Computed values

formula & space group & case & experiment & functional & remark & result \\
\hline
KLa$_{2}$MnO$_{5}$ (potassium lanthanum manganese oxide) & #71 & - & - & HSE06 hybrid DFT & - & volume 15.2 Å³/atom \\
MgSnN2 & I-42d & (110) surface, 6.8 Å film & bulk MgSnN2 (alloy, Fm-3m): band gap 2.3 eV & TPSS & - & computed smallest direct gap 1.049 eV \\
intermetallic YSc$_{4}$ (110) surface & #87 & 10.4 Å film & - & DFT-LDA & - & work function 3.22 eV \\
MgCu2O3 & Pmmn & Sb substituting for Mg, 1 in 8 & - & HSE06 hybrid DFT & doubtful: the cells may differ in a second way, such as a distortion that only some of them made, so their differences needn't come from the stated change & density of states within about 0.4 eV of the Fermi level 0.261 states/eV per atom \\
intermetallic HfZr$_{2}$Cu & #123 & Ta on the Hf site (TaHf), 1 in 8 & - & r2SCAN-L & - & density of states within about 0.4 eV of the Fermi level 0.913 states/eV per atom \\
CdSnO$_{3}$ (cadmium tin oxide) & #11 & - & - & r2SCAN meta-GGA & - & volume 15.0 Å³/atom \\
ScCoNiGe$_{2}$ (scandium cobalt nickel germanide) & #119 & (100) facet, 5.7 Å film & - & r2SCAN meta-GGA & - & density of states within about 0.2 eV of the Fermi level 0.604 states/eV per atom; spin polarisation near the Fermi level -2.54 %; largest spin moment on one atom 1.108 μB \\
intermetallic Ta$_{4}$Mo$_{3}$Ir & #47 & neutral Ir vacancy defect (VIr), 32-atom cell, from the pure elements & - & r2SCAN meta-GGA & - & defect formation energy 3.56 eV \\